Crystal; Space group; Case; Theory; Result; measured
epsilon-TiH2; I4/mmm; -; GGA-PBEsol; "resistivity at 300 K of a square wire 8 nm wide 37.5 μΩ cm; product of density and phonon-limited resistivity at 300 K 87.6 μΩ cm g/cm³"; -
Heusler LuPd2In; Fm-3m, no. 225; -; r²SCAN; "width of the hyperbolic range of photon energy 0.00 eV; chroma C* 34; lightness L* 81; redness a* 2; yellowness b* 34; least plasma energy over polarisations 6.31 eV"; -
scandium tin nitride (Sc4SnN3); P3m1, no. 156; -; GGA-PBE; calculated band gap 0.0 eV; -
half-Heusler LiCdSb; -; -; r²SCAN; calculated least direct gap 0.77 eV; -
LiBaCu2Sb2; P-3m1; -; r²SCAN; volume 23 Å³/atom; -
intermetallic LiGa3; Pm-3m, no. 221; -; isotropic Eliashberg theory in PBEsol; superconducting temperature by isotropic Eliashberg theory 3.4 K; -
Cs2CN2HCl; Pnma, no. 62; -; r²SCAN; calculated band gap 4.4 eV; -
OsAsTe; P21/c; temperature: 300; r²SCAN; "lattice thermal conductivity in its best direction at 300 K by the Boltzmann equation in r2SCAN 26.97 W/(m K); mean lattice thermal conductivity with one isotope of each element at 300 K by the Boltzmann equation in r2SCAN 26.89 W/(m K); share of the heat-carrying phonons' scattering that is by four-phonon collisions at 300 K by the Boltzmann equation in r2SCAN 3 %; free path beyond which half of the heat is carried at 300 K by the Boltzmann equation in r2SCAN 90.6 nm"; -
aluminum tetraoxycarbide; Cmc21, no. 36; temperature: 1600; PET-MAD, by classical dynamics at 300 K; linear thermal expansion at 300 K in dynamics under a universal potential 5.0 10⁻⁶/K; -
Li4ZnTeO6; C2; -; r²SCAN; net moment 0.0 μB/atom; -
B2N; I-4m2, no. 119; -; r²SCAN; "density 2.71 g/cm³; energy above competing phases 714 meV/atom; cohesive energy 5.93 eV/atom; states at Fermi level 0.14 per eV per atom"; -
potassium palladium hydride (K3PdH3); P4/mbm, no. 127; -; r2SCAN+rVV10; volume 20 Å³/atom; K3PdH3 (P42/mnm): volume 21.54 Å³/atom (diffraction)
potassium zinc phosphide (K4ZnP2); R-3m, no. 166; -; r2SCAN+rVV10; net moment 0.0 μB/atom; -
ordered Mg0.5Cd0.5S2C2N2; Pc, no. 7; -; r²SCAN; energy of formation -0.1 eV/atom; -
Li4BN2(N3); P2/m; -; r²SCAN; volume 11 Å³/atom; -
Si(PO4)(OH); C2/c; -; HSE; calculated band gap 7.9 eV; -